Computed values

[mBJ+SOC] ordered PbZr0.5Ti0.5O3 [P4mm]: theoretical smallest direct gap = 3.597 eV
[HSE06@PBE] CdPbSSe [R3m]: theoretical smallest direct gap = 1.414 eV
[DFT (PBEsol)] Ga2BP3 [P3m1]: theoretical smallest direct gap = 0.871 eV
[HSE06 hybrid DFT] Mg2SeS [P-4m2]: theoretical smallest direct gap = 3.850 eV
[GW (G0W0 from LDA)] CdHgZnS3 [P3m1]: theoretical smallest direct gap = 1.152 eV
[DFT (PBEsol)] monoclinic ZnWO4, [100]–[010] shear strain: +1.5%: theoretical smallest direct gap = 2.847 eV
[HSE06@PBE] Sr2AlTaO6 [P4/mmm], +0.5% strain applied along the [100] axis: theoretical smallest direct gap = 3.570 eV
[HSE06@PBE] BiTeCl [P6_3mc], +1.5% (0001) biaxial strain: theoretical smallest direct gap = 1.576 eV; vs measured: BiTeCl (P63mc): band gap = 0.77 eV (an absorption edge that doping may raise slightly, at 5 K, by infrared transmission, on thin flakes)
[PBE0@PBE] zincblende GaN: theoretical smallest direct gap = 3.881 eV; vs measured: band gap = 3.3 eV (cubic)
[HSE06 hybrid DFT] Ca2TiSnO6 [P4/mmm]: theoretical smallest direct gap = 4.030 eV
[DFT (PBEsol)] ordered Sc0.25Ga0.25Al0.5N [P3m1], -1.5% biaxial strain parallel to (0001), zero out-of-plane strain: theoretical smallest direct gap = 3.045 eV
[HSE06@PBE] LiInCl4 [R-3m], at 6 GPa: theoretical smallest direct gap = 4.062 eV
[HSE06@PBE] CdSnO3 [R32], same cell size and shape as ZnSnO3: theoretical smallest direct gap = 2.676 eV; vs measured: unstrained CdSnO3 (Pnma): band gap = 3.0 eV (powder)
[mBJ] Na2MgSn [P6_3/mmc]: theoretical smallest direct gap = 0.731 eV
[WC] ordered Cd0.5Zn0.5Al2O4 [F-43m]: theoretical smallest direct gap = 3.176 eV
[GW (G0W0 from PBE)] 2H-ScCuO2 [P63/mmc], at 3 GPa: theoretical smallest direct gap = 3.493 eV; vs measured: ScCuO2 (3-layer polytype, R-3m) at ambient pressure: optical gap = 3.88 eV (powder, UV-vis absorption spectra)